At the r²SCAN level, the (112̄1) facet of C40 TaSi₂ shows a work function of 4.4 eV. When TaSi2 (P6222) is measured, the work function is 4.71 eV (298 K).

According to r²SCAN, the (101̄0) facet of Ba₆PdCu [P3̄1c, no. 163] (same orientation, cut at a different position) has a work function of 2.3 eV.

At the r²SCAN level, the (001) facet of ordered CuSe₀.₅S₀.₅ [I4̄2d, no. 122] shows a work function of 5.8 eV.

At the r²SCAN level, the (130) surface of epsilon-Cu3Sn [Cmcm] shows a work function of 4.5 eV.

According to r²SCAN, the (0001) surface of Mg6Cd2Ti4O7 [P-3m1] has a work function of 4.5 eV.

At the r²SCAN level, the (101̄1) facet of Y₃Pt₈Al₁₉ [P6₃/mmc, no. 194] shows a work function of 4.0 eV.

At the r²SCAN level, the (011̄8) facet of MgZr₂TiN₄ [R3̄m, no. 166] shows a work function of 2.4 eV.

At the r2SCAN+rVV10 level, the (100) facet of pyrite-type IrTe₂ shows a work function of 4.6 eV. In the lab, IrTe2 (P-3m1) shows a work function of 5.3 eV (single crystal, (001) face, 298 K, photoemission secondary-electron edge).

At the GGA-PBEsol level, the (105) facet of AcNi₂B₂ [I4/mmm, no. 139] (spin polarisation off) shows a work function of 3.0 eV.

At the r²SCAN level, the (303̄1) facet of Tc₃Ni [P6₃/mmc, no. 194] (spin polarisation off) shows a work function of 4.8 eV.

At the r²SCAN level, the (101) surface of EuPt2Si2 [I4/mmm] shows a work function of 3.0 eV.

According to r²SCAN, the (111) facet of MnP-type ZrTe [Pnma, no. 62] has a work function of 3.1 eV.

According to r²SCAN, the (112) facet of ZrAl₂Ge [Pmma, no. 51] has a work function of 4.1 eV.

According to r²SCAN, the (0001) facet of Rh₇Pt₃Sn₂ [P3̄m1, no. 164] has a work function of 5.0 eV.

According to r²SCAN, the (110) surface of half-Heusler MnNiSb [F-43m] has a work function of 4.5 eV.

At the r²SCAN level, the (100) facet of Zr₅Ge₃Te [P2₁/c, no. 14] shows a work function of 3.8 eV.